Computed values

DFT-r2SCAN run on Pt5Co2Sn (space group I4/mmm, No. 139), keeping the Ni5Co2Sn lattice finished: density of states within about 0.2 eV of the Fermi level = 0.443 states/eV per atom, spin polarisation near the Fermi level = -31.56 %, shear modulus (Hill average) = 206.4 GPa, Young's modulus (Hill average) = 561.6 GPa, elastic constant C11 = 887.0 GPa, elastic constant C12 = 657.5 GPa
HSEsol run on Fe3Sn (space group P6_3/mmc, No. 194), +1% biaxial (10-10) strain at constant perpendicular cell length finished: density of states within about 0.2 eV of the Fermi level = 0.318 states/eV per atom, spin polarisation near the Fermi level = -22.87 %, largest spin moment on one atom = 3.030 μB [experimental value: unstrained Fe3Sn (P63/mmc): ordered moment 2.27 μB (single crystal, for Fe, 2 K, SQUID saturation magnetisation per Fe)]
MS-PBEl run on Pt2S2SeTe (space group Cm, No. 8) finished: density of states within about 0.2 eV of the Fermi level = 0.181 states/eV per atom
rev-vdW-DF2 run on FePtSe (space group P-3m1, No. 164) finished: density of states within about 0.2 eV of the Fermi level = 0.974 states/eV per atom, spin polarisation near the Fermi level = 2.81 %, largest spin moment on one atom = 1.717 μB
MS-B86bl run on PdCoNi2Ge2 (space group P-6m2, No. 187) finished: density of states within about 0.2 eV of the Fermi level = 0.703 states/eV per atom
DFT-r2SCAN run on delta2-MoN, at a pressure of 1.5 GPa finished: density of states within about 0.2 eV of the Fermi level = 0.457 states/eV per atom, mean Fermi velocity = 7.134 10⁵ m/s
DFT-PBEsol run on Fe3NiSi4 (space group R3), at 5 GPa finished: density of states within about 0.2 eV of the Fermi level = 0.502 states/eV per atom, spin polarisation near the Fermi level = -52.56 %, largest spin moment on one atom = 0.638 μB, magnetocrystalline anisotropy (positive for an easy axis) = -0.015 meV/atom, magnetocrystalline anisotropy per volume (positive for an easy axis) = -0.222 MJ/m³, orbital moment of the most magnetic element = 0.015 μB
TM run on MgAuP (space group P6_3/mmc, No. 194) finished: density of states within about 0.2 eV of the Fermi level = 0.225 states/eV per atom